Simulation summary

With PBEsol, we obtain for RhCo (#166) (ε = +1.6% along [0001], all other strain components zero) a mean distance to the nearest neighbour of 2.594 Å, a shortest distance from Co to its first shell of neighbours of 2.594 Å and a longest distance from Co to its first shell of neighbours of 2.604 Å.
Calculations on PaIr3 (Pm-3m) (-1.2% biaxial strain in the (001) plane) with r2SCAN yield a density of states within about 0.2 eV of the Fermi level of 0.437 states/eV per atom, a mean Fermi velocity of 6.685 10⁵ m/s, an energy relative to the unstrained cell of 7.308 meV/atom and a mean in-plane stress, positive in tension of -5.938 GPa.
Calculations on Li₂PdO₂ (#71) (uniaxial strain ε = -1.5% along [010]) with PBEsol yield a volume of 10.1 Å³ per atom. Experimentally, unstrained Li2PdO2 (Immm) has a volume of 10.41 Å³/atom (diffraction).
Calculations on TaOs₂Al (#225) (constrained to the VOs₂Al lattice) with LDA (remark: without LO-TO splitting) yield a top optical phonon of 370 cm⁻¹.
With LDA, we obtain for TaMoN (P4/nmm) (remark: doubtful: it includes the strain energy of another functional's geometry) an energy of formation of -1.06 eV per atom.
With r2SCAN, we obtain for Si6GeC5 (P31m) (+1.5% uniaxial strain along [11-20]) a volume of 11.9 Å³ per atom.
With PBE, we obtain for NaLaRu₂O₆ (#38) (biaxially strained by +3% in the (001) plane, cell otherwise fixed) a mean distance to the nearest neighbour of 2.123 Å, a shortest distance from O to its first shell of neighbours of 1.902 Å and a longest distance from O to its first shell of neighbours of 2.106 Å.
Calculations on Au9Ag2CuIn3 (P3m1) with PBEsol (remark: doubtful: it includes the strain energy of another functional's geometry) yield an energy of formation of 0.02 eV per atom.
Calculations on WS₂ (tungsten disulfide) (#194) (uniaxial strain ε = +2% along [112̄0]) with PBE+D3(BJ) (remark: without LO-TO splitting) yield a top optical phonon of 434 cm⁻¹. In experiments on unstrained WS2 (P63/mmc), the highest zone-centre phonon is 438.3 cm⁻¹ (powder, 300 K, infrared reflectance).
With TPSS, we obtain for Pt₂CuAl₆ (#164) (under 2 GPa pressure) a density of states within about 0.2 eV of the Fermi level of 0.334 states/eV per atom.
With PBE+D3(BJ), we obtain for BiSbSeTe₂ (#1) ([100]–[001] shear strain: +2.25%) (remark: doubtful: it relaxed to a cell whose proportions differ from the given one's by over 8%) a calculated smallest direct gap of 0.173 eV.
With PBEsol, we obtain for AlBN₂ (#160) a calculated band gap of 3.00 eV.